r2SCAN+D3(BJ) run on Bi2Te2S, sheet finished: CBM depth below vacuum = 4.4 eV
SevenNet-0 (machine-learned potential) run on Mn2NiCuSb2 [P-4m2] finished: bulk elastic modulus = 89 GPa
PBEsol run on W2TiRuIr4 [No. 25], 1 + 1 superlattice finished: density = 18.48 g/cm3, mean nearest-neighbour distance = 2.690 Å, length of lattice vector a = 2.750 Å, lattice parameter b = 8.815 Å, lattice parameter c = 4.764 Å, mean bond length at the Ru site for 12-fold coordination = 2.718 Å
HSE03 run on cubic BaSnO3 [No. 221] finished: calculated bandgap = 2.3 eV; vs experimental value: band gap 3.0 eV (perovskite, approximate)
HSEsol run on GaSe, 2D sheet finished: calculated lowest direct band-gap energy E_dir = 2.989 eV
rev-vdW-DF2 run on PbCl2, 2D sheet, two layers, turned 180°, Cl over Cl finished: ionization energy = 7.5 eV
PET-MAD-S 1.6 (machine-learned potential) run on fluorite-type SrCl2 finished: volume per atom = 28 Å3/atom; vs experimental value: volume 28.23 Å³/atom (diffraction)
HSE06@PBE run on PbBr2, sheet, two layers, parallel, Br over a deeper Br finished: calculated lowest direct band-gap energy E_dir = 3.596 eV
r2SCAN+D3(BJ) run on InGaSSe, sheet finished: calculated lowest direct band-gap energy E_dir = 1.701 eV
PBE+D3 run on In4AlGaN6 [Pm], 1 + 1 superlattice (remark: doubtful: the gap is so narrow that the bands may be inverted) finished: effective mass of electrons = 0.04 m_e
PET-OMat-S (machine-learned potential) run on Cu3TeSe [No. 25], 3 + 3 superlattice finished: bulk elastic modulus = 69 GPa
PBEsol run on Cu2ScGaO4 [P-3m1], 1 + 1 superlattice finished: ε(0) = 12
WC run on MnNi3Al2Zn2 [P4mm], 2 + 2 superlattice finished: magnetic moment per atom = 0.3 μB/atom
r2SCAN run on zinc-blende GaAs finished: density = 5.280 g/cm3, mean nearest-neighbour distance = 2.454 Å, length of lattice vector a = 5.667 Å, mean bond length at the As site for 4-fold coordination = 2.454 Å; vs experimental value: density 5.34 g/cm³ (single crystal), a = 5.63 Å (zinc blende)
optB86b-vdW run on ScVAlAs [No. 6] (remark: doubtful: it includes the strain energy of another functional's geometry) finished: formation energy from the elements = -0.4 eV per atom
MACE-MPA-0 (machine-learned potential) run on RuCo4 [No. 12] finished: formation energy from the elements = 0.1 eV per atom
r2SCAN run on CrMoNi6 [No. 25], 1 + 1 superlattice finished: magnetic moment per atom = 0.3 μB/atom
HSE03 run on SnZnSe2, sheet, two layers, parallel, Se over Zn finished: calculated lowest direct band-gap energy E_dir = 1.325 eV
PBE run on ordered ZnSe0.25S0.25Te0.5 [No. 156], 2 + 2 superlattice finished: effective mass of electrons = 0.10 m_e
rev-vdW-DF2 run on GaS, 2D sheet, two layers, turned 180°, S over Ga finished: calculated lowest direct band-gap energy E_dir = 2.128 eV
GFN1-xTB (tight binding) run on WSeS [No. 187], 2 + 2 superlattice finished: effective mass of electrons = 0.58 m_e
MACE-MPA-0 (machine-learned potential) run on TaNbC2 [P-6m2] finished: elastic stiffness coefficient c44 = 42.42 GPa, max. Γ phonon freq. (computed cell) = 559.5 cm^-1, Hill-averaged Poisson ratio = 0.376, polycrystalline longitudinal elastic wave velocity vl = 6.334 km/s, shear sound speed (polycrystalline) = 2.825 km/s, Debye temperature from elastic constants = 417.9 K
AM05 run on Ca3La3Pb2 [No. 166], 1 + 1 superlattice finished: calculated bandgap = 0.0 eV
HSE06@PBE run on WS2, 2D sheet (remark: doubtful: the step to a band edge, which was taken from another method's bands, may not hold here) finished: ionization energy = 5.9 eV
LDA run on CoCl2, 2D sheet, two layers, turned 180°, Cl over a deeper Cl finished: magnetic moment per atom = 1.0 μB/atom
PBEsol run on MnSb [No. 194] finished: density of states within about 0.4 eV of the Fermi energy = 0.822 states/eV per atom, spin polarization near the Fermi level = -31.01 %, highest spin moment of any atom = 2.877 μ_B; vs experimental value: ordered moment 3.3 μB (powder, for Mn, 293 K, form factor extrapolated to H = 0, neutron diffraction)
PBE run on HfTiN [No. 31] finished: volume per atom = 14 Å3/atom
PBE run on PdRuNi2Ge2Si2 [No. 6], 1 + 1 superlattice finished: volume per atom = 14 Å3/atom
revPBE run on MoSeTe, 2D sheet, two layers, turned 180°, Te over Mo (remark: doubtful) finished: CBM depth below vacuum = 4.7 eV
PET-OMAD-S (machine-learned potential) run on HfMoCN [No. 156], 3 + 3 superlattice finished: volume per atom = 11 Å3/atom
PBEsol run on ordered MnSb0.5As0.5 [No. 187], 1 + 1 superlattice finished: density of states within about 0.4 eV of the Fermi energy = 0.716 states/eV per atom, spin polarization near the Fermi level = -26.11 %, highest spin moment of any atom = 2.765 μ_B
r2SCAN run on ordered SnPbSeTe0.5S0.5 [No. 123], 1 + 1 superlattice finished: density = 6.907 g/cm3, mean nearest-neighbour distance = 2.993 Å, length of lattice vector a = 4.359 Å, lattice parameter c = 12.27 Å, mean bond length at the Te site for 6-fold coordination = 3.130 Å, mean bond length at the S site for 6-fold coordination = 3.024 Å